First-principles data

PBE run on CrTaNbC3 in P3m1 (remark: doubtful) finished: volume per atom = 11 Å^3/atom
HSE06@PBE run on HgBeS2 in P3m1 finished: calculated VBM–CBM gap = 1.8 eV
MACE-MPA-0 (machine-learned potential) run on Pb3S2Se in Immm finished: formation energy from the elements = -0.6 eV atom⁻¹
MACE-MPA-0 (machine-learned potential) run on KMgYN2 in P-4m2 finished: volume per atom = 21 Å^3/atom
PBEsol run on ZnGeN2 in P3m1, +0.75% isotropic strain within the (0001) plane (remark: doubtful) finished: distance from nitrogen to the closest atom in its first coordination shell = 1.784 Å
SevenNet-l3i5 (machine-learned potential) run on SnSrTi2O6 in P4mm (remark: doubtful: it relaxed to a cell whose proportions differ from the given one's by over 8%; without LO-TO splitting) finished: highest Γ-point phonon frequency = 838 cm^-1
EAM (force field) run on PtPd2 in I4/mmm, -2% uniaxial strain along [100] finished: volume per atom = 15 Å^3/atom
MACE-MPA-0 (machine-learned potential) run on Al2PAs in R3m finished: G_Hill = 39.02 GPa, Hill Young's modulus EH = 102.4 GPa, single-crystal elastic constant C11 = 152.1 GPa, single-crystal elastic constant C12 = 64.47 GPa, single-crystal elastic constant C13 = 55.80 GPa, single-crystal elastic constant C33 = 162.3 GPa
PBEsol run on CrTiCN in Cm, +1.2% isotropic strain within the (001) plane finished: density of electronic states g(E) within roughly 0.4 eV on either side of the Fermi level = 0.377 states/eV per atom, largest local magnetic moment (spin contribution) = 1.554 μB, strain energy = 4.655 meV/atom, mean biaxial stress (tension positive) = 7.043 GPa
PBEsol run on indium gallium oxide InGaO3 in C2/m (remark: doubtful) finished: harmonic mean of the directional hole effective masses = 0.628 m0
PBEsol run on GeSi9C2 in Cm, +1.5% isotropic strain within the (010) plane finished: volume per atom = 17 Å^3/atom
PET-MAD-S 1.6 (machine-learned potential) run on Y2Ni2SiTe in R3m, -1% isotropic strain within the (0001) plane finished: strain energy = 1.751 meV/atom, mean biaxial stress (tension positive) = -1.405 GPa
rVV10 run on intermetallic MnIrAl2 in P4/mmm, at the lattice parameters of MnNiAl2 finished: net spin moment = 0.4 μB/atom
PBEsol run on magnesium zinc oxide MgZnO2 in R-3m, ε_[1-100] = +2%, uniaxial finished: unit-cell edge length c = 14.56 Å, D_calc = 5.244 g/cm³, mean nearest-neighbour distance = 2.106 Å, distance from oxygen to the closest atom in its first coordination shell = 2.099 Å, maximum distance from O to its first-shell neighbors = 2.186 Å, mean ε_trans = -0.503 %
PBE+D3(BJ) run on Al5P4As in I-4, ε_[001] = +1.2%, uniaxial finished: volume per atom = 21 Å^3/atom
r²SCAN run on Ba2CdGeO5 in Pmm2 finished: density of electronic states g(E) within roughly 0.2 eV on either side of the Fermi level = 0.148 states/eV per atom
GFN1-xTB (tight binding) run on Mo4S4Se3Te in Pm (remark: doubtful: it relaxed to a cell whose proportions differ from the given one's by over 8%; without LO-TO splitting) finished: highest Γ-point phonon frequency = 373 cm^-1
LDA run on Zn2SSe in R3m finished: formation energy from the elements = -0.7 eV atom⁻¹
r²SCAN run on Cd2SeTe in P3m1 finished: volume per atom = 32 Å^3/atom
MACE-MPA-0 (machine-learned potential) run on InGa3AlSbAs4 in Cm finished: bulk modulus B = 56 GPa
r²SCAN run on rock salt VN finished: density of electronic states g(E) within roughly 0.2 eV on either side of the Fermi level = 0.813 states/eV per atom, average electron speed at the Fermi level = 4.333 10⁵ m/s, G_Hill = 175.8 GPa, Hill Young's modulus EH = 449.2 GPa, single-crystal elastic constant C11 = 653.2 GPa, single-crystal elastic constant C12 = 178.1 GPa [experiment: shear modulus 159 GPa (isotropic average), Young's modulus 357 GPa (NaCl type); VN (Fm-3m): C11 533 GPa (film, line-focus acoustic microscopy), C12 135 GPa (film, line-focus acoustic microscopy)]
MS2 run on CuAl2-type CrSb2, nonmagnetic calculation finished: density of electronic states g(E) within roughly 0.4 eV on either side of the Fermi level = 0.921 states/eV per atom
MACE-MPA-0 (machine-learned potential) run on PtZnAl in F-43m finished: volume per atom = 18 Å^3/atom
PET-OMAD-S+D3(BJ) (machine-learned potential) run on yttrium gallium nitride YGaN2 in R-3m (remark: doubtful: the cell is unstable against strain in DFT) finished: single-crystal elastic constant C44 = 63.55 GPa, Poisson's ratio (Voigt–Reuss–Hill average) = 0.373, polycrystalline longitudinal elastic wave velocity vl = 6.074 km/s, transverse elastic wave velocity in the polycrystal = 2.737 km/s, Debye temperature ΘD from the average sound velocity = 407.0 K